Simulation summary

Ir3Cu3Al2 (R-3m) / PBE / V/N 13.9 Å3/atom
Ge5SiP6 (No. 8), +1.2% uniaxial strain along [100] / PBE+D3(BJ) / V/N 19.8 Å3/atom
Cr4N3 (I4/mmm) / PET-OMat-S (machine-learned potential) / V/N 9.2 Å3/atom
niobium indium carbide MAX phase (No. 194) / PBEsol / V/N 15.4 Å3/atom
AgIn (No. 123), -1% biaxial strain in the (100) plane / PBEsol / V/N 19.8 Å3/atom
HfZrTa2W2 (No. 51) / PET-OMAD-S (machine-learned potential) / V/N 18.8 Å3/atom
CuPt-ordered Ga2PAs (R3m), +0.75% biaxial strain in the (0001) plane / PET-MAD-S 1.6 (machine-learned potential) / V/N 21.7 Å3/atom
Cd5S3Se2 (R3m), +2% biaxial strain in the (0001) plane / PET-OMAD-S+D3(BJ) (machine-learned potential) / V/N 25.8 Å3/atom
eta2-AlCu / PET-OMat-S (machine-learned potential) / V/N 14.0 Å3/atom; vs experiment: volume 14.03 Å³/atom (diffraction)
Mg3CdZn4O8 (No. 6), at 12 GPa / PBE / V/N 11.8 Å3/atom
In6AlN7 (No. 12) / SevenNet-0 (machine-learned potential) / V/N 12.7 Å3/atom
PdSn4 (No. 68) / MACE-MPA-0 (machine-learned potential) / V/N 24.6 Å3/atom; vs experiment: volume 23.55 Å³/atom (diffraction)